Computed values

Calculations on a (001)-oriented surface of B20 OsSi (4.7 Å film) with PBEsol yield a calculated band gap of 0.0 eV. In the lab, bulk OsSi (P213) shows a band gap of 0.34 eV (direct).
Calculations on AlSnN2H (P-6m2) with PBEsol yield a lattice constant a of 3.214 Å and a lattice constant c of 6.156 Å.
Calculations on a (001)-oriented surface of orthorhombic Hf1 N2 Nb1 (No. 59) (5.3 Å film) with optB88-vdW yield a density of states within about 0.2 eV of the Fermi level of 0.630 states/eV per atom.
Calculations on the (010) surface of SnGeSeTe (R3m) (8.4 Å film) with r2SCAN yield an ionization energy of 4.8 eV.
With r2SCAN, we obtain for cubic Al4 As3 P1 (No. 215) a hole mass (harmonic mean over directions) of 0.290 m_e, a shear modulus (Hill average) of 46.88 GPa, a Young's modulus (Hill average) of 117.7 GPa, a highest zone-centre vibration of the computed cell of 404.0 cm⁻¹, an energy of mixing from AlAs and AlP in the F-43m structure of 5.160 meV/atom and a Poisson's ratio (Hill average) of 0.255.
Calculations on orthorhombic Al1 As2 Ga1 (No. 31) with LDA yield a volume of 23 Å³/atom.
With LDA+SOC, we obtain for a (11-20)-oriented surface of α-GeTe (12.5 Å film) (remark: doubtful: it includes the strain energy of another functional's geometry) a surface energy of 0.4 J/m2.
With PET-OMat-S (machine-learned potential), we obtain for a (010)-oriented surface of orthorhombic Cd1 Hg1 Te3 Zn1 (No. 44) (9.0 Å film) a surface energy of 0.2 J/m2.
With PBE+D3(BJ), we obtain for a substitutional Sb impurity at the W site (Sb_W) in hexagonal Mo3 S8 W1 (No. 187) (1 in 4) a substitution energy of 5.7 eV.
With PET-OMat-S (machine-learned potential), we obtain for RuCoSi2 (P21) (remark: without LO-TO splitting) a top optical phonon of 443 cm-1.
With optB86b-vdW, we obtain for a neutral Mo-on-Ta antisite (next to 2 Mo and 6 Ta) in TaMo (R-3m) (32-atom cell) a density of states within about 0.4 eV of the Fermi level of 0.721 states/eV per atom.
With PBE, we obtain for SnSiO4 (Cmmm) a calculated smallest direct gap of 2.172 eV.
Calculations on a (11-20)-oriented surface of alpha-CaGe2 (4.0 Å film) with PBEsol yield a density of states within about 0.2 eV of the Fermi level of 0.326 states/eV per atom.
With LAK, we obtain for orthorhombic Mo1 O8 Sn2 V1 (No. 44) a net moment of 0.2 μB/atom.
Calculations on a substitutional Ag impurity at the Pd site (Ag_Pd) in rhombohedral Br6 Ca1 Pd1 (No. 148) (1 in 4) with r2SCAN yield a calculated widest gap near the Fermi level of 0.509 eV and a calculated gap between filled and empty levels of 0.000 eV.
With LDA, we obtain for ZrNiSi2 (Pmn21) a volume of 14 Å³/atom.
Calculations on a (100)-oriented surface of tetragonal Nb1 Ta1 Te8 (No. 89) (6.5 Å film) with RPBE yield a work function of 4.6 eV.
Calculations on NbW3SSe7 (P3m1) with GFN1-xTB (tight binding) yield a density of states within about 0.4 eV of the Fermi level of 0.297 states/eV per atom.
Calculations on a neutral In-site vacancy (V_In) in spinel CdIn2O4 (28-atom cell, from the pure elements) with MACE-MPA-0 (machine-learned potential) yield a defect formation energy of 8.1 eV.
With r2SCAN, we obtain for a substitutional P impurity at the Si site (P_Si) (next to 3 C) in rhombohedral C1 Si3 (No. 166) (4.17% P) a lattice constant a of 3.442 Å, a lattice constant c of 34.74 Å, a mean distance from the doped site to its 3 nearest neighbours of 2.132 Å and a change in volume per atom of 0.267 %.
With HSE06@PBE, we obtain for a (111)-oriented surface of vacancy-ordered double perovskite Rb2TeCl6 (No. 225) (12.2 Å film) an ionization energy of 6.8 eV.
Calculations on PdNiGe2 (Pmn21) with SevenNet-l3i5 (machine-learned potential) yield a bulk modulus of 131 GPa.
Calculations on zinc-blende GaAs with PET-MAD-S 1.6 (machine-learned potential) yield a volume of 23 Å³/atom. In the lab, it shows a volume of 22.59 Å³/atom (diffraction).
With r2SCAN, we obtain for a (110)-oriented surface of tetragonal O4 Sn1 W1 (No. 109) (4.8 Å film) a mean distance to the nearest neighbour of 1.829 Å, a distance between the film's outermost nuclei of 4.984 Å and a shortest distance between two atoms of 1.735 Å.